CsNdP4O12 (P21/c): theory against experiment

Volume. Calculations give 14.29 Å³/atom with r2SCAN. In the lab it is 14.13 Å³/atom (diffraction).